{"formula": "2H-tungsten disulfide", "case": "neutral S_i defect, supercell size: 24 atoms", "xc": "PBE0", "theoretical widest gap near the Fermi level [eV]": 2.179, "theoretical gap between filled and empty levels [eV]": 2.179, "expt.": "undoped WS2 (P63/mmc): band gap 1.3 eV (approximate)"}
{"formula": "Sn3TiS7Se", "case": "neutral V_Sn defect (next to 5 S and 1 Se) in a sheet, supercell size: 36 atoms", "xc": "HSE03", "theoretical widest gap near the Fermi level [eV]": 0.778, "theoretical gap between filled and empty levels [eV]": 0.778}
{"formula": "indium gallium phosphide (InGaP2)", "sg": "#156", "case": "Cd_In defect (site 3 of 3), substituted fraction x = 1/9", "xc": "PBE", "theoretical widest gap near the Fermi level [eV]": 0.322, "theoretical gap between filled and empty levels [eV]": 0.000, "expt.": "undoped Ga0.5In0.5P (alloy, F-43m): band gap 1.85 eV (direct)"}
{"formula": "PbSi5C6", "sg": "#156", "case": "Al_Si defect (site 1 of 5), substituted fraction x = 1/15", "xc": "PBEsol", "theoretical widest gap near the Fermi level [eV]": 1.068, "theoretical gap between filled and empty levels [eV]": 0.000}
{"formula": "magnesium zinc oxide (Mg3ZnO4)", "sg": "#25", "xc": "HSE06", "theoretical widest gap near the Fermi level [eV]": 3.558, "theoretical gap between filled and empty levels [eV]": 3.558}
{"formula": "TiS3", "sg": "P21/m", "xc": "r²SCAN", "theoretical widest gap near the Fermi level [eV]": 0.533, "theoretical gap between filled and empty levels [eV]": 0.533, "expt.": "optical gap 1.07 eV (at an unstated temperature, from the photocurrent's spectrum, on interconnected ribbons)"}
{"formula": "GeSi2N4", "sg": "#6", "case": "neutral V_N defect (site 1 of 8), supercell size: 28 atoms", "xc": "LDA", "remark": "doubtful: the moment doesn't fit the electron count, so bands are partly filled on this k-mesh", "theoretical widest gap near the Fermi level [eV]": 1.143, "theoretical gap between filled and empty levels [eV]": 0.000}
{"formula": "yttrium scandium indium nitride (YSc2In2N5)", "sg": "#160", "case": "neutral Y_Sc defect (site 2 of 2), supercell size: 30 atoms", "xc": "PBEsol", "theoretical widest gap near the Fermi level [eV]": 0.680, "theoretical gap between filled and empty levels [eV]": 0.680}
{"formula": "silver gallium aluminum oxide (Ag2GaAlO4)", "sg": "#164", "case": "Zn_Al defect, substituted fraction x = 1/4", "xc": "HSEsol", "theoretical widest gap near the Fermi level [eV]": 1.755, "theoretical gap between filled and empty levels [eV]": 0.000, "net spin moment of the cell [μB]": 1, "largest spin moment on one atom [μB]": 0.094}
{"formula": "zinc metavanadate", "sg": "#5", "case": "neutral Zn_V defect, supercell size: 36 atoms", "xc": "PBE", "theoretical widest gap near the Fermi level [eV]": 1.932, "theoretical gap between filled and empty levels [eV]": 0.188, "expt.": "undoped ZnV2O6 (C2/m): band gap 2.09 eV (powder, diffuse reflectance)"}
{"formula": "Al2AsSb", "sg": "#160", "xc": "LDA", "theoretical widest gap near the Fermi level [eV]": 0.340, "theoretical gap between filled and empty levels [eV]": 0.340}
{"formula": "indium gallium selenide (In3GaSe4)", "sg": "#156", "xc": "r2SCAN+D3(BJ)", "theoretical widest gap near the Fermi level [eV]": 0.734, "theoretical gap between filled and empty levels [eV]": 0.734}
{"formula": "W4SSe7", "sg": "#156", "case": "neutral V_Se defect (site 6 of 7), supercell size: 36 atoms", "xc": "optB88-vdW", "theoretical widest gap near the Fermi level [eV]": 0.318, "theoretical gap between filled and empty levels [eV]": 0.214}
{"formula": "diamond (carbon)", "case": "P_C defect, substituted fraction x = 1/54", "xc": "HSE06", "theoretical widest gap near the Fermi level [eV]": 4.723, "theoretical gap between filled and empty levels [eV]": 0.000, "expt.": "undoped C (diamond, Fd-3m): band gap 5.5 eV (300 K)"}
{"formula": "CdPb4STe4", "sg": "#8", "xc": "optB88-vdW", "theoretical widest gap near the Fermi level [eV]": 0.584, "theoretical gap between filled and empty levels [eV]": 0.584}
{"formula": "titanium niobium vanadium oxide (Ti2NbVO8)", "sg": "#1", "case": "Zr_Ti defect (site 2 of 2), substituted fraction x = 1/6", "xc": "LDA", "remark": "doubtful: the moment doesn't fit the electron count, so bands are partly filled on this k-mesh", "theoretical widest gap near the Fermi level [eV]": 2.403, "theoretical gap between filled and empty levels [eV]": 0.000}
{"formula": "BiTlSeTe", "sg": "#160", "xc": "HSE06", "theoretical widest gap near the Fermi level [eV]": 0.594, "theoretical gap between filled and empty levels [eV]": 0.594}
{"formula": "In2GaAlP4", "sg": "R3m", "xc": "HSE03", "theoretical widest gap near the Fermi level [eV]": 1.520, "theoretical gap between filled and empty levels [eV]": 1.520, "expt.": "Al0.25Ga0.25In0.5P (alloy, F-43m): band gap 2.25 eV (disordered alloy, at direct-indirect crossover composition)"}
{"formula": "SiGe", "sg": "Imm2", "xc": "revPBE", "theoretical widest gap near the Fermi level [eV]": 0.497, "theoretical gap between filled and empty levels [eV]": 0.497, "expt.": "Si0.5Ge0.5 (alloy, amorphous): optical gap 1.43 eV (film, hydrogenated a-Si,Ge:H, about 50 at.% Ge, magnetron sputtered, Tauc plot)"}
{"formula": "Ge3Si3N8", "sg": "#174", "xc": "mBJ", "theoretical widest gap near the Fermi level [eV]": 4.125, "theoretical gap between filled and empty levels [eV]": 4.125}
{"formula": "gallium aluminum nitride (GaAlN2)", "sg": "#156", "case": "Mn_Al defect (site 2 of 2), 12.5% Mn-doped, under +2% (0001) epitaxial strain", "xc": "PBE", "theoretical widest gap near the Fermi level [eV]": 0.774, "theoretical gap between filled and empty levels [eV]": 0.000}
{"formula": "yttrium scandium nitride (YSc4N5)", "sg": "#87", "xc": "r²SCAN", "theoretical widest gap near the Fermi level [eV]": 0.427, "theoretical gap between filled and empty levels [eV]": 0.427}
{"formula": "Ga8Te2Se5S", "sg": "#6", "case": "neutral V_Se defect (site 2 of 5), supercell size: 32 atoms", "xc": "GLLB-SC", "theoretical widest gap near the Fermi level [eV]": 0.573, "theoretical gap between filled and empty levels [eV]": 0.573}
{"formula": "scandium indium nitride (Sc2InN3)", "sg": "#12", "case": "neutral V_N defect (next to 2 In and 4 Sc), supercell size: 36 atoms", "xc": "PBEsol", "theoretical widest gap near the Fermi level [eV]": 0.554, "theoretical gap between filled and empty levels [eV]": 0.000}